* AlGa3P3Sb (space group P3m1): GFN1-xTB (tight binding) (remark: without LO-TO splitting) top optical phonon 371 cm⁻¹
* monoclinic Lu2AlSn3O6 (lutetium aluminum tin oxide) (space group No. 12): PBEsol (remark: without LO-TO splitting) top optical phonon 579 cm⁻¹
* hexagonal Ti4ZnInO2 (titanium zinc indium oxide) (space group No. 187): MACE-MPA-0 (machine-learned potential) (remark: without LO-TO splitting) top optical phonon 337 cm⁻¹
* tetragonal MgLaPd2Al intermetallic (space group No. 119): HSE06 (remark: without LO-TO splitting) top optical phonon 299 cm⁻¹
* 3C-SiC (space group F-43m), +3% biaxial strain in the (111) plane: PBEsol (remark: without LO-TO splitting) top optical phonon 772 cm⁻¹ [experiment: unstrained SiC (3C (zinc blende), F-43m): highest zone-centre phonon 797.5 cm⁻¹ (292 K, FTIR reflectance)]
* MgIr2Ga (space group P4/mmm), -1.5% biaxial strain in the (100) plane: PBEsol (remark: without LO-TO splitting) top optical phonon 383 cm⁻¹
* Cd3SSe2 (space group P3m1): Stillinger-Weber (force field) (remark: without LO-TO splitting) top optical phonon 366 cm⁻¹
* orthorhombic Pb3CdTe4 (lead cadmium telluride) (space group No. 47): PET-OMAD-S (machine-learned potential) (remark: without LO-TO splitting) top optical phonon 113 cm⁻¹
* trigonal SnGeSiO6 (space group No. 149), -1.5% equibiaxial strain in (0001): r2SCAN (remark: without LO-TO splitting) top optical phonon 805 cm⁻¹
* WMoTe4 (space group R3m): rVV10 (remark: without LO-TO splitting) top optical phonon 271 cm⁻¹
* tetragonal Ba2Mg2As2O (space group No. 139): SevenNet-0 (machine-learned potential) (remark: doubtful: it relaxed to a cell whose proportions differ from the given one's by over 8%; without LO-TO splitting) top optical phonon 278 cm⁻¹
* tetragonal CsAgMgTe2 (cesium silver magnesium telluride) (space group No. 119): PBEsol (remark: without LO-TO splitting) top optical phonon 252 cm⁻¹
* orthorhombic Ga3AlNSb3 (space group No. 25): r2SCAN (remark: without LO-TO splitting) top optical phonon 363 cm⁻¹
* Mg5PdIn (space group P4/mmm): PBEsol (remark: without LO-TO splitting) top optical phonon 268 cm⁻¹
* tetragonal Ag2CuSiTe4 (space group No. 121), +2% uniaxial deformation along [001]: PBEsol (remark: without LO-TO splitting) top optical phonon 319 cm⁻¹
* orthorhombic In2AlBAs4 (space group No. 38): MACE-MPA-0+D3(BJ) (machine-learned potential) (remark: without LO-TO splitting) top optical phonon 401 cm⁻¹
* tetragonal ordered HgSe0.25Te0.75 (space group No. 115): PBEsol (remark: without LO-TO splitting) top optical phonon 148 cm⁻¹
* rhombohedral ordered AlAs0.75Sb0.25 (space group No. 160): MACE-MPA-0 (machine-learned potential) (remark: without LO-TO splitting) top optical phonon 354 cm⁻¹
* tetragonal ordered IrGa0.5Al0.5 (space group No. 123): PBEsol (remark: without LO-TO splitting) top optical phonon 371 cm⁻¹
* D022-MgAl3: PBEsol (remark: without LO-TO splitting) top optical phonon 304 cm⁻¹
* rhombohedral Ba3Lu4O9 (barium lutetium oxide) (space group No. 146), +0.75% shear, axes [1-100] and [0001]: r2SCAN (remark: without LO-TO splitting) top optical phonon 685 cm⁻¹
* tetragonal CsK2OCl (space group No. 127), cell parameters taken from RbK2OCl: r2SCAN (remark: without LO-TO splitting) top optical phonon 274 cm⁻¹
* tetragonal SrMgZnN2 (strontium magnesium zinc nitride) (space group No. 107): PBEsol (remark: without LO-TO splitting) top optical phonon 729 cm⁻¹
* orthorhombic Ge5Si2C (space group No. 35): optB88-vdW (remark: without LO-TO splitting) top optical phonon 548 cm⁻¹